Simulation summary

Task: estimate the PET-MAD-S 1.6+D3(BJ) (machine-learned potential) result for neutral antisite Hg on the Cd sublattice in ordered Cd0.5Hg0.5I2 in P-4m2 (24-atom supercell, elemental reference states).
Answer: defect formation energy 1.02 eV

Q: What does PBEsol give for the (001) surface plane of monoclinic indium tantalate (10.3 Å thick)?
A: The surface energy is 1.42 J/m2.

Q: What does PBEsol give for B substituting for C in H-phase Ti2AlC (1/8 substitution)?
A: The substitution energy is 1.55 eV.

Q: What does PBEsol give for IrNi2Pt2Al5 in Cm?
A: The density of states within about 0.4 eV of the Fermi level is 0.361 states/eV per atom.

Task: estimate the HSE06 result for the (110) surface plane of MgZn2O3 in Cmc2_1 (9.7 Å thick).
Answer: calculated band gap 3.47 eV
In experiments on MgZn2O3 (alloy, P63mc), the band gap is 3.99 eV (film, optical transmission).

Q: What does PBE give for rhodium aluminide in R-3m?
A: The lattice constant a is 4.242 Å, the lattice constant c is 5.201 Å, the density is 7.982 g/cm³, the mean distance to the nearest neighbour is 2.598 Å and the mean distance from Rh to its 8 nearest neighbours is 2.599 Å.
In experiments on RhAl (Pm-3m), the density is 8.1 g/cm³ (X-ray).

Task: estimate the r2SCAN+rVV10 result for a two-dimensional structure of HfZr2TiSe8 in P2/m (1-layer).
Answer: electron affinity 5.36 eV

Task: estimate the r2SCAN+D3(BJ) result for TaMoSe4 in P-3m1.
Answer: density of states within about 0.4 eV of the Fermi level 0.327 states/eV per atom

Task: estimate the HSE06@PBE result for the (11-20) surface of InAlN2 in P3m1 (5.0 Å film).
Answer: calculated smallest direct gap 1.809 eV
As measured, Al0.5In0.5N (alloy, wurtzite, P63mc) has an optical gap of 2.56 eV (film, sputtered on sapphire, degenerate n-type 10^20-10^21 cm-3, Burstein-Moss shifted).

Q: What does PET-MAD-S 1.6 (machine-learned potential) give for InAlCTe in R3m?
A: The bulk modulus is 56 GPa.

Task: estimate the LDA result for a two-dimensional structure of 2H-tungsten disulphide (number of layers: 2).
Answer: ionization energy 5.51 eV
In the lab, WS2 (R3m) shows an ionisation energy of 5.74 eV (film, 1 layer).

Task: estimate the r2SCAN result for the (11-20) surface plane of ordered Ga0.75Al0.25As in R3m (4.0 Å thick).
Answer: ionization energy 5.55 eV

Q: What does PBEsol give for Ag substituting for Zn (site 3 of 4) in ordered Mg0.125Zn0.875O in Amm2 (1/14 substitution)?
A: The lattice constant a is 3.230 Å, the lattice constant b is 12.90 Å, the lattice constant c is 9.196 Å, the mean distance from the doped site to its 4 nearest neighbours is 2.192 Å and the change in volume per atom is 1.665 %.

Q: What does LDA give for the (11-20) surface plane of La2GaAlO6 in R-3 (8.1 Å thick)?
A: The mean distance to the nearest neighbour is 1.960 Å, the distance between the film's outermost nuclei is 7.395 Å and the shortest distance between two atoms is 1.809 Å.

Task: estimate the r2SCAN result for PZT 50/50 in P4mm.
Answer: lattice constant a 5.646 Å, lattice constant c 4.326 Å, density 7.821 g/cm³, mean distance to the nearest neighbour 2.035 Å and mean distance from Pb to its 4 nearest neighbours 2.515 Å

Q: What does PBEsol give for the (11-20) surface plane of Ga2AlAsSb2 in P3m1 (8.5 Å thick)?
A: The electron affinity is 4.10 eV.

Task: estimate the PBE result for the (010) surface plane of VW in Cmmm (4.4 Å thick) (remark: doubtful: it includes the strain energy of another functional's geometry).
Answer: surface energy 2.95 J/m2

Task: estimate the PBE result for the (010) surface plane of ordered GeS0.5Te0.5 in Cm (10.1 Å thick).
Answer: calculated smallest direct gap 0.991 eV

Task: estimate the PBE result for W2CrReO12 in I4/mmm.
Answer: density of states within about 0.4 eV of the Fermi level 0.245 states/eV per atom, shear modulus (Hill average) 122.2 GPa, Young's modulus (Hill average) 308.4 GPa, highest zone-centre vibration of the computed cell 1004 cm⁻¹, Poisson's ratio (Hill average) 0.262 and longitudinal speed of sound in a polycrystal 7.785 km/s

Task: estimate the PET-OMat-S (machine-learned potential) result for a neutral Y vacancy in Y2CeH9 in P-3m1 (36-atom cell, from the pure elements).
Answer: defect formation energy 3.36 eV

Q: What does PBEsol give for the (11-20) surface plane of Ga2AlSbAs2 in P3m1 (8.2 Å thick)?
A: The ionization energy is 4.91 eV.

Task: estimate the PET-OMat-S (machine-learned potential) result for the (010) surface plane of LuZr in Cm (8.2 Å thick).
Answer: surface energy 1.23 J/m2

Task: estimate the PBEsol result for ordered Nb0.5Ta0.5 in Cmmm.
Answer: volume 17.6 Å³/atom

Q: What does PBEsol give for the (110) surface plane of CoPd2Ni in Pmmm (8.5 Å thick)?
A: The surface energy is 1.91 J/m2.

Task: estimate the PBE result for PbCdSSe in R3m.
Answer: lattice constant a 4.240 Å, lattice constant c 22.85 Å, density 6.030 g/cm³, mean distance to the nearest neighbour 2.654 Å and shortest distance between two atoms 2.550 Å

Q: What does PBEsol give for neutral antisite Al on the As sublattice in ordered AlP0.5As0.5 in P-4m2 (32-atom supercell, elemental reference states)?
A: The defect formation energy is 3.89 eV.

Q: What does LDA give for ordered W0.5Mo0.5N in P3m1?
A: The lowest optical phonon at the zone centre (negative if imaginary) is 94.69 cm⁻¹.

Q: What does r2SCAN give for the (001) surface plane of monoclinic silver(I) carbonate (4.9 Å thick)?
A: The surface energy is 0.50 J/m2.

Q: What does MACE-MPA-0 (machine-learned potential) give for Ti4CrMoN6 in C2/m?
A: The energy of formation is -1.30 eV/atom.

Q: What does PBEsol give for a neutral Ta vacancy in TaNb2N3 in P-6m2 (24-atom cell)?
A: The density of states within about 0.4 eV of the Fermi level is 0.277 states/eV per atom.

Task: estimate the r2SCAN result for Nb substituting for vanadium in cubic trivanadium silicide (1/24 substitution).
Answer: lattice constant a 4.697 Å, mean distance from the doped site to its 14 nearest neighbours 2.772 Å and change in volume per atom 1.248 %

Q: What does PBE give for the (111) surface plane of L12 MnZn3 (8.8 Å thick) (remark: not the ground state)?
A: The mean distance to the nearest neighbour is 2.670 Å, the distance between the film's outermost nuclei is 6.867 Å and the shortest distance between two atoms is 2.652 Å.